DFT results

crystal; space group; system; functional; result; experiment
(100)-oriented tetragonal BaBiS2F surface; P4/nmm; film thickness 10.3 Å; vdW-DF3-opt1; E_vac − E_CBM 4.6 eV; -
(010)-oriented orthorhombic YTaN2O surface; Pmc21; film thickness 10.9 Å; hybrid DFT (HSE06); computed electronic band gap 3.0 eV; bulk YTaN2O (alloy, Pnma): band gap 2.1 eV (diffuse reflectance)
orthorhombic HfNb2TiO8; Pmm2; neutral titanium on the niobium site (Ti_Nb) (site 1 of 2), supercell size: 24 atoms; DFT (r2SCAN); average DOS within approximately ±0.4 eV of the Fermi level 0.197 states/eV per atom; -
orthorhombic WMoGe2Si2; Amm2; zirconium incorporated on the tungsten sublattice (Zr_W), 1-in-6 replacement; DFT (r2SCAN); "lattice parameter a 4.638 Å; lattice parameter b 4.642 Å; lattice parameter c 8.054 Å; average distance from the dopant site to its 10 nearest neighbors 2.721 Å; volume change per atom 1.713 %"; -